orthorhombic Cs2CrO4 in Pnma by PBE0 → a 8.513 Å, b 6.349 Å, cell parameter along the c axis 11.359 Å; vs expt.: a = 8.363, b = 6.226, c = 11.135 Å (diffraction, on the paper's own axes)
cubic LiIn in Fd-3m by HSE06+D3 → bulk elastic modulus 49 GPa; vs expt.: bulk modulus = 47 GPa
SrZrO3 in Pnma, on the r2SCAN structure by G0W0 from r²SCAN → calculated band gap 5.90 eV
orthorhombic K3SbS4 by r²SCAN+rVV10 → a 10.585 Å, b 11.229 Å, cell parameter along the c axis 7.640 Å; vs expt.: a = 10.712, b = 11.289, c = 7.705 Å (diffraction, on the paper's own axes)